First-principles data

Calculations on HgZnSe2 (P3m1) (constrained to the HgZnS2 lattice) with PBE0 yield a theoretical lowest direct bandgap of 1.436 eV.
With GW (G0W0 from PBE), we obtain for cubic BaSnO3 (Pm-3m) (started as P4mm) a theoretical lowest direct bandgap of 2.507 eV. Experimentally, BaSnO3 (Pm-3m) has a smallest direct gap of 3.57 eV (cubic perovskite, single crystal, 300 K, STEM-EELS).
With GGA-PBEsol, we obtain for Al2ScInN4 (P2/m) (+0.8% strain applied along the [001] axis) a theoretical lowest direct bandgap of 1.890 eV.
With r²SCAN, we obtain for GaInO3 (R32) a theoretical lowest direct bandgap of 2.492 eV. Measurements on GaInO3 (β-Ga2O3 type, C2/m) find a band gap of 3.3 eV (approximate).
With HSE06@PBE, we obtain for InYAl4N6 (Cm) a theoretical lowest direct bandgap of 3.433 eV.
Calculations on ilmenite-type MnSnO3 (+1.5% strain applied along the [1-100] axis) with PBE0 yield a theoretical lowest direct bandgap of 2.997 eV and a max. atomic spin moment m_s of 4.568 Bohr magnetons.
With GW (G0W0 from PBEsol), we obtain for B3 AlSb a theoretical lowest direct bandgap of 2.197 eV. When it is measured, the smallest direct gap is 2.22 eV (300 K).
With HSE06@PBE, we obtain for Cs2PbO3 (Cmc21) (at 2 GPa) a theoretical lowest direct bandgap of 3.139 eV.
Calculations on CdAs2O6 (P-31m) (-1.5% biaxial strain in the (0001) plane) with HSE06@PBE yield a theoretical lowest direct bandgap of 4.559 eV.
With HSE06@PBE, we obtain for In2GeSiO7 (Cm) (biaxial ε_∥ = -2.25%, (001) plane) a theoretical lowest direct bandgap of 4.506 eV.
Calculations on GeSi2N4 (Pm) with AM05 yield a theoretical lowest direct bandgap of 3.682 eV.
With HSE06@PBE, we obtain for MgSiAs2 (Pna21) a theoretical lowest direct bandgap of 2.269 eV. In the lab, MgSiAs2 (I-42d) shows a band gap of 1.83 eV.
With r²SCAN, we obtain for stannite Cu2CdSiTe4 (I-42m) a theoretical lowest direct bandgap of 0.746 eV.
Calculations on SnSi2O6 (C2) with SCAN yield a theoretical lowest direct bandgap of 4.172 eV.
Calculations on Pb2ZrTiO6 (P4/mmm) with PW91 yield a theoretical lowest direct bandgap of 1.661 eV.
With GFN1-xTB (tight binding), we obtain for WMoSe4 (P-3m1) (-1.5% strain applied along the [11-20] axis) a theoretical lowest direct bandgap of 1.287 eV. In the lab, unstrained WMoSe4 (alloy, P63/mmc) shows a smallest direct gap of 1.6 eV (80 K, reflectance).
Calculations on W2Mo2S7Se (Pm) (biaxial ε_∥ = -2.4%, (001) plane) with vdW-DF2 yield a theoretical lowest direct bandgap of 1.387 eV.
Calculations on Mg2GaAl3O8 (C2/m) (biaxial ε_∥ = -0.8%, (100) plane) with r²SCAN yield a theoretical lowest direct bandgap of 4.625 eV.
Calculations on In3GaP4 (P-43m) with PW91 yield a theoretical lowest direct bandgap of 0.826 eV. Experimentally, In0.75Ga0.25P (P63mc) has a band gap of 1.6 eV (nanostructure, 10 K, photoluminescence assigned to band-to-band emission).
Calculations on half-Heusler ZrPdSn ((111) biaxial strain, ε_∥ = +1.5%, ε_⊥ = 0) with GW (G0W0 from PBE) yield a theoretical lowest direct bandgap of 1.500 eV.
Calculations on Li2TaNbO6 (R-3) (at a pressure of 2 GPa) with LDA (VWN) yield a theoretical lowest direct bandgap of 2.901 eV.
With HSE06@PBE, we obtain for GeSi2 (Cm) a theoretical lowest direct bandgap of 1.006 eV.
Calculations on Ga2Se3 (P6122) with PBE+D3 yield a theoretical lowest direct bandgap of 1.138 eV. In the lab, Ga2Se3 (α, sphalerite, F-43m) shows a smallest direct gap of 2.1 eV.
With PBE0@PBE, we obtain for Zn2SSe (P3m1) (biaxial ε_∥ = +2%, (0001) plane) a theoretical lowest direct bandgap of 3.001 eV.
With GGA-PBEsol, we obtain for WMoO6 (P21/c) a theoretical lowest direct bandgap of 0.304 eV.
With PBE0, we obtain for SnSi4C5 (I-4m2) a theoretical lowest direct bandgap of 2.842 eV.
With mBJ, we obtain for GeTiO3 (P4mm) a theoretical lowest direct bandgap of 3.144 eV.
With HSE06@PBE, we obtain for InNbO4 (Cmmm) (at a pressure of 15 GPa) a theoretical lowest direct bandgap of 4.304 eV.
With HSE06@PBE, we obtain for BAlAsSb (R3m) a theoretical lowest direct bandgap of 1.885 eV.
With LDA, we obtain for an atomically thin sheet of SnO (uniaxially strained in-plane by +0.75%, normal to a shortest lattice vector) a theoretical lowest direct bandgap of 2.883 eV.
Calculations on Ge2SSe (P21/m) with LDA yield a theoretical lowest direct bandgap of 0.823 eV. Experimentally, Ge2SSe (alloy, Pnma) has a smallest direct gap of 1.38 eV (polarised absorption and photoreflectance).
Calculations on TaNbO5 (Cmcm) (at a pressure of 8 GPa) with GGA-PBEsol yield a theoretical lowest direct bandgap of 2.533 eV.